First-principles data

GGA-PBEsol gives a slab model of the (10-10) surface of Sr₂Pt₃Zn₆ (~13 Å thick, indexed on the ordered crystal's axes, outermost Pt replaced by Pd) a calculated bandgap energy of 0.00 eV.
r²SCAN gives Ag₃Zn₄Al₄ [P-1, triclinic] a volume per atom of 15.7 Å³/atom.
r²SCAN gives a Ga-on-Sn substitution (site 3 of 3) in Sn₃Ge₂Si₇ [P3m1, trigonal] (on 1 of 9 sublattice sites) a unit-cell parameter a of 4.045 Å, a c of 20.01 Å, an average bond length at the dopant site (4 nearest neighbors) of 2.401 Å and a relative change in volume per atom of -1.463 %.
HSE06 gives C substituting for Ge in alpha-GeTe [R3m] (1 in 27) a calculated largest eigenvalue gap in the neighborhood of the Fermi level of 0.734 eV and a calculated E_gap (HOMO-LUMO) of 0.734 eV. As measured, undoped GeTe (R3m) has an optical gap of 0.8 eV (crystalline, approximate absorption edge, probably Burstein-shifted above the true gap).
HSE06+D3 predicts that a sheet of Bi2Te3 [Pnma] (1 layer) has a conduction band minimum below the vacuum level of 4.06 eV. In experiments on Bi2Te3 (R-3m), the electron affinity is 5.2 eV.
r²SCAN predicts that a neutral Sn-on-Te antisite defect (site 1 of 2) in ordered La₃SnTe₁.₅S₀.₅ [P-1, triclinic] (supercell of 36 atoms) has a density of electronic states g(E) within roughly 0.4 eV on either side of the Fermi level of 0.339 states/eV per atom.
GGA-PBEsol gives ordered Zr₀.₇₅Ti₀.₂₅N [I4/mmm, tetragonal] a density of electronic states g(E) within roughly 0.2 eV on either side of the Fermi level of 0.368 states/eV per atom.
r²SCAN+SOC gives Se substituting for P in HfZrAsP [P-6m2] (1 in 8) a density of electronic states g(E) within roughly 0.4 eV on either side of the Fermi level of 0.285 states/eV per atom.
HSE06 predicts that a Si-on-In substitution (site 1 of 3) in ordered In₁.₅Ga₁.₅BAs₄ [Pm, monoclinic] (on 1 of 6 sublattice sites) (remark: doubtful) has a total spin magnetic moment of the cell of 0.000 μ_B and a maximum site-projected spin moment of 0.000 μ_B.
r²SCAN predicts that a neutral Ru self-interstitial in RuNiAl₁₂ [Amm2, orthorhombic] (supercell of 28 atoms) has a density of electronic states g(E) within roughly 0.4 eV on either side of the Fermi level of 0.355 states/eV per atom.
MS-PBEl predicts that a neutral C interstitial in BaMg2InGa [I4mm] (25-atom cell) has a density of electronic states g(E) within roughly 0.4 eV on either side of the Fermi level of 0.480 states/eV per atom.
r²SCAN gives the (100) face of B₂NP [P-4m2, tetragonal] (10.1 Å thick) a surface energy γ of 1.19 J m-2.
r²SCAN gives a neutral Al-on-Co antisite in Hf3RhCo2Al3 [P31m] (27-atom cell) an average nearest-neighbor outward relaxation at the defect site of 0.099 Å and a largest host-atom relaxation distance of 0.146 Å.
r²SCAN predicts that Ag substituting for Pt in Pt2CuIn4 [R-3m] (1 in 8) has a density of electronic states g(E) within roughly 0.4 eV on either side of the Fermi level of 0.415 states/eV per atom.
mTASK predicts that a P-on-S substitution (site 3 of 4) in KYGeS₄ [P2₁, monoclinic] (on 1 of 16 sublattice sites) has a total spin magnetic moment of the cell of 1 μ_B and a maximum site-projected spin moment of 0.342 μ_B.
MS-B86bl predicts that Sc5SiS4 [I4/m] has a density of electronic states g(E) within roughly 0.2 eV on either side of the Fermi level of 0.414 states/eV per atom.
r²SCAN+rVV10 gives the (11-20) face of BeZnTe₂ [P3m1, trigonal] (4.1 Å thick) an ionization energy of 6.05 eV.
GGA-PBEsol gives a Pb-on-Mn substitution in Heusler MnCo₂Sn (on 1 of 8 sublattice sites) a unit-cell parameter a of 5.957 Å, an average bond length at the dopant site (8 nearest neighbors) of 2.623 Å and a relative change in volume per atom of 2.930 %.
LDA gives a two-dimensional structure of 16H polytype of CdI₂ [P6₃mc, hexagonal] (1-layer-thick film) a calculated minimum direct band gap of 2.647 eV. When CdI2 (4-layer polytype, P-3m1) is measured, the smallest direct gap is 3.6 eV (film, 150 nm, 295 K, optical absorption).
r²SCAN+rVV10 predicts that the (110) face of CrZn₄ [I4/m, tetragonal] (12.6 Å thick) has a net spin moment of 0.74 μB per atom.
HSE06 gives the (010) face of ordered Ta₀.₅Nb₀.₅NiAl₂ [Cm, monoclinic] (3.8 Å thick) (remark: doubtful: it includes the strain energy of another functional's geometry) a surface energy γ of 1.64 J m-2.
GGA-PBEsol gives the (11-20) face of SrCoNi₂ [R-3m, rhombohedral] (4.0 Å thick) a vacuum work function of 3.89 eV.
HSE06 gives RbLiPdF₆ [P312, trigonal] a unit-cell parameter a of 5.277 Å and a c of 6.185 Å.
r²SCAN+D3(BJ)-ATM gives a Pt-on-Pd substitution in ZrPd₂O₆ [P-31m, trigonal] (on 1 of 6 sublattice sites) a substitutional energy of -0.49 eV.